Computed values

TPSS predicts that Hf$_4$CN$_3$ (space group Pm$\bar{3}$m, cubic) has an E$_{form}$ of -1.7 eV/atom.

LDA gives LiPdGa$_2$ (space group Fm$\bar{3}$m, cubic) an atomic volume of 14 A^3/atom. Measurements on it find a volume of 13.87 Å³/atom (diffraction).